{"formula": "Sc5Te3(11-20) surface", "sg": "P63/mcm, No. 193", "xc": "r2SCAN+rVV10", "surface energy per unit area [J/m^2]": 0.88}
{"formula": "Nb7Ni6(0001) surface", "sg": "R-3m, No. 166", "xc": "r²SCAN", "remark": "on the Nb side of (0001), with the saddle 0.56 eV below the gas", "r2SCAN H2O(g) dissociative chemisorption barrier [eV]": 0.00}
{"formula": "CaNi7Al16O32", "sg": "Cm, No. 8", "xc": "r2SCAN+U", "modulus of rigidity [GPa]": 53, "tensile modulus [GPa]": 147}
{"formula": "Ru2Sn3(112) surface", "sg": "I-42m, No. 121", "xc": "RPBE", "ΔE_H (RPBE) [eV]": -0.63}
{"formula": "Cs2ZnBr4", "sg": "Pnma, No. 62", "xc": "r2SCAN+rVV10", "formation energy [eV atom⁻¹]": -1.68}
{"formula": "Hf2Zr2N3(201) surface", "sg": "C2/m, No. 12", "xc": "r2SCAN+rVV10", "surface energy per unit area [J/m^2]": 2.20}
{"formula": "Cd3BeS4", "sg": "I-42m, No. 121", "case": "start: r²SCAN", "xc": "G₀W₀@r2SCAN", "lowest direct QP gap from one-shot GW starting from r2SCAN [eV]": 3.17, "r2SCAN-based G0W0 direct–fundamental gap difference [eV]": 0.00}
{"formula": "BaSiSe3", "sg": "C2/m", "xc": "r2SCAN+rVV10", "modulus of rigidity [GPa]": 14, "tensile modulus [GPa]": 37}
{"formula": "trirutile MgSb2O6", "xc": "G₀W₀@r2SCAN, before the exciton", "calculated QP gap Eg (G₀W₀, no e–h interaction) [eV]": 3.87}
{"formula": "wurtz-stannite Cu2MgSiS4", "xc": "a fit to the RPA's screening (on r2SCAN's bands)", "range-separation parameter of the model dielectric function [Å⁻¹]": 1.28}
{"formula": "Te17Se12", "sg": "P1", "xc": "r2SCAN+rVV10", "calculated density [g/cm3]": 5.80, "formation energy with respect to competing phases [meV per atom]": 20, "energy of cohesion [eV atom⁻¹]": 2.58}
{"formula": "TcCd8Zn7Si16P32", "sg": "C2, No. 5", "xc": "r²SCAN", "maximum atomic magnetic moment μ_max [μB]": 0.42, "μ0M [T]": 0.00, "magnetic energy difference ΔE = E_other − EFM (lowest-energy other order) [meV per magnetic atom]": -3}
{"formula": "Cd2PbAs4", "sg": "Pnma, No. 62", "xc": "r²SCAN", "incompressibility [GPa]": 43}
{"formula": "hexagonal ZnTe", "sg": "P63mc, No. 186", "xc": "r2SCAN+rVV10", "calculated density [g/cm3]": 5.67, "formation energy with respect to competing phases [meV per atom]": 6, "energy of cohesion [eV atom⁻¹]": 2.60, "experimental value": "ZnTe (F-43m): density = 5.7 g/cm³ (300 K), cohesive energy = 2.4 eV per atom"}
{"formula": "AgBiO2", "sg": "P21/m", "xc": "vdW-DF3-opt2", "magnetic moment per atom [Bohr magnetons per atom]": 0.00}
{"formula": "Li2TcI6(0001) surface", "sg": "R-3, No. 148", "xc": "HSE06, as a correction to r2SCAN+rVV10", "HSE06 depth of the valence band maximum below the vacuum level [eV]": 6.63, "electron affinity χ calculated with HSE06 [eV]": 4.83}
{"formula": "ScFeIr", "sg": "Imma, No. 74", "xc": "r²SCAN", "incompressibility [GPa]": 171}
{"formula": "Y2S3", "sg": "Fddd, No. 70", "xc": "r²SCAN", "volume [Å³/atom]": 26.1, "experimental value": "Y2S3 (P21/m): volume = 23.57 Å³/atom (293 K, diffraction)"}
{"formula": "YHfAs2(10-14) surface", "sg": "R-3m, No. 166", "xc": "the study of adsorption in HSE06 (starting from r2SCAN's structures)", "energy of hydrogen adsorption with the Heyd–Scuseria–Ernzerhof (HSE06) functional [eV]": 0.07, "energy of sulfur adsorption with the Heyd–Scuseria–Ernzerhof (HSE06) functional [eV]": -0.52, "HSE06 adsorption energy of H relative to that of S [eV]": 0.59}
{"formula": "Hf6ON2(0001) surface", "sg": "P-31m, No. 162", "xc": "r2SCAN+rVV10", "surface energy per unit area [J/m^2]": 2.35}
{"formula": "NbGaGe(010) surface", "sg": "Cmcm, No. 63", "xc": "r²SCAN", "H adsorption energy (r2SCAN) [eV]": 0.07, "N adsorption energy (r2SCAN) [eV]": 0.54, "r2SCAN adsorption energy of H relative to that of N [eV]": -0.46}
{"formula": "LaAlO3", "sg": "Imma", "xc": "r²SCAN", "magnetic moment per atom [Bohr magnetons per atom]": 0.00}
{"formula": "ScRhGe", "sg": "Pnma, No. 62", "xc": "r²SCAN", "incompressibility [GPa]": 147}
{"formula": "BiInO3", "sg": "Pna21, No. 33", "xc": "r²SCAN", "incompressibility [GPa]": 103}